Calculated properties

Compound	Space group	Case	Method	Remark	Result	expt.
tetragonal barium molybdate	-	Y substituting for Ba, under the most favorable growth conditions for the defect	r2SCAN with HSE06 band edges	further charges may be stable	formation energy with the Fermi level at midgap -0.45 eV	-
Ca2TaIr3	P6_3/mmc, hexagonal	-	r2SCAN	-	Ir-site V_zz 36.0 ×10²¹ V/m²; η of the EFG at Ir 0.25; magnitude of C_Q(Ir) 711 MHz; highest NQR transition frequency for Ir 359 MHz	-
CuInTe2(001) grown on InGaSb2(001) [zincblende (100)], fit 3	-	-	r2SCAN+rVV10	-	work of separation 1.37 J/m^2	-
Zr2CoRu	P4/mmm, tetragonal	-	r2SCAN with spin–orbit coupling	-	magnetocrystalline anisotropy K -0.058 MJ/m³; magnetocrystalline anisotropy (MCA) -0.024 meV per magnetic atom	-
zirconium trichloride	P6_3/mcm, hexagonal	-	r2SCAN+D4	-	atomic volume 27 Å³ per atom	ZrCl3 (C2/m): volume 40.84 Å³/atom (diffraction)
Ni2IrAu	P4/mmm, tetragonal	Mössbauer hyperfine parameters of 197Au	r2SCAN	-	QS(Au) 0.94 mm/s; Au-site V_zz 8.89 ×10²¹ V/m²; η of the EFG at Au 0.00	-
I-42d AgGaS2(101) on I-42d MgSiAs2(101), fit 2	-	-	r2SCAN+rVV10	-	work of separation 0.99 J/m^2; interfacial dipole shift 0.67 eV	-
WNiP2	P6_3/mmc, hexagonal	n-type carriers	HSE06 with spin–orbit coupling	-	thermopower at 900 K for a doping level of 1e+18 cm⁻³ -8 μV K⁻¹; thermopower at 900 K for a doping level of 1e+19 cm⁻³ -8 μV K⁻¹; thermopower at 900 K for a doping level of 1e+20 cm⁻³ -8 μV K⁻¹	-
rhombohedral LAO	R-3c, rhombohedral	F substituting for O complexed with the Al vacancy	PBE0	the host may rearrange around F_O–v_Al(+1); a level of F_O–v_Al may be missing	transition level ε(-2/+1) measured from the VBM 1.43 eV	-
MnGa2SeS3	P1	-	r2SCAN	-	vibrational free energy F_vib at T = 298 K -9 meV atom⁻¹	-
Hg2V3Br8	C2/m, monoclinic	-	r2SCAN+U+rVV10	-	Hg-site V_zz 3.92 ×10²¹ V/m²; η of the EFG at Hg 0.31; magnitude of C_Q(Hg) 36.6 MHz; highest NQR transition frequency for Hg 18.6 MHz	-
NiAs2O	C2/m, monoclinic	-	r2SCAN	-	magnetic moment on the nickel atom 0.80 μB; magnetic moment on the oxygen atom 0.05 μB	-
Sr6TaO8	Fm-3m, cubic	-	r2SCAN	-	magnetic moment per atom 0.0 μ_B/atom	-
CuAl2(101) on top of SnS(100)	-	-	r2SCAN+rVV10 with HSE06 band edges	this method failed a lab check: a barrier's change between two metals on one substrate	n-type barrier height 0.36 eV	-
Cu2HfTe2Se	C2/m	Hf on Cu's site, site 4i at 0.05 0 0.16	HSE06	-	transition level ε(+1/+2) measured from the VBM 0.03 eV; transition level ε(+1/+2) measured down from the CBM 0.86 eV; transition level ε(0/+1) measured from the VBM 0.57 eV; transition level ε(0/+1) measured down from the CBM 0.32 eV	-
CsCl-type ScIr	-	-	r2SCAN	-	lowest-energy plasmon 11.67 eV	-
Th3SnN3	C2/m, monoclinic	-	r2SCAN	-	enthalpy of formation -1.6 eV/atom	-
SrIr4Zn8	I4/mmm, tetragonal	-	r2SCAN	-	magnitude of C_Q(Ir) 637 MHz; highest NQR transition frequency for Ir 321 MHz	-
Ni3Sn4(100) grown on cubic ZnS(100)	-	-	r2SCAN+rVV10	-	interface dipole potential step ΔV -0.01 eV	-
Zn2SiO5	Imm2, orthorhombic	-	r2SCAN	signs depend on the cell's orientation	second-harmonic generation coefficient d33 -0.17 pm/V	-
monoclinic zirconium dioxide	P2_1/c, monoclinic	Ca substituting for Zr complexed with N substituting for O	PBE0	-	transition level ε(+2/+3) measured from the VBM 1.61 eV; transition level ε(+1/+2) measured from the VBM 2.25 eV	-
ordered inverse spinel zinc orthotitanate	-	Cl substituting for O, 8d (0.02, 0.26, 0.25), at the defect's most favourable chemical potentials	r2SCAN with HSE06 band edges	further charges may be stable	formation energy with the Fermi level at midgap 0.16 eV	-
Rb2NaCrI6	C2/m	-	r2SCAN+U+rVV10	-	magnetic moment per atom 0.0 μ_B/atom	-
BaAu2Ga3	P6/mmm, hexagonal	-	r2SCAN	-	Au-site V_zz -17.0 ×10²¹ V/m²; η of the EFG at Au 0.00	-
Rb6OBr3	R-3c	-	HSE06	-	computed minimum vertical gap between the valence and conduction bands 0.89 eV	-
Nb3Sb2Te5	I-43m	-	r2SCAN	-	highest linear electro-optical (Pockels) coefficient 0.03 pm/V; largest EO figure of merit n³r 3.03 pm/V; largest n³r divided by the dielectric constant along the field 0.13 pm/V	-
KNa2IrCl6	R3, rhombohedral	-	r2SCAN+rVV10	-	magnitude of C_Q(Ir) 8.94 MHz; highest NQR transition frequency for Ir 4.47 MHz	-
Zr3Co2CuAl3	P-62m, hexagonal	-	r2SCAN	-	average cobalt spin moment with its induced spin polarisation included 0.66 μB	-
DyCl3(010) grown on PbS(111)	-	-	r2SCAN+rVV10 with HSE06 band edges	4f levels left out; this method missed its lab check	conduction band step from the substrate to the film 0.20 eV	-
ZrxCr1−xO2 (x = 0.875)	P2_1/c, monoclinic	random solid solution	r2SCAN	-	average magnitude of the local Cr spin moment (atomic spheres) 1.77 μB	-
Y4C2O	Imma, orthorhombic	-	r2SCAN	-	resistivity–mean free path product along the worst axis 76.9 ×10⁻¹⁶ Ω m²; transport spin polarisation -11 %	-
NaGaH3BP2O10	C2/c	holes	r2SCAN with spin–orbit coupling	The holes are so heavy that they may hop rather than move in bands, which the calculation assumes	(S²σ/τ)_max at T = 300 K 10 ×10¹⁰ W/(m K² s); (S²σ/τ)_max at T = 600 K 12 ×10¹⁰ W/(m K² s); (S²σ/τ)_max at T = 900 K 12 ×10¹⁰ W/(m K² s)	-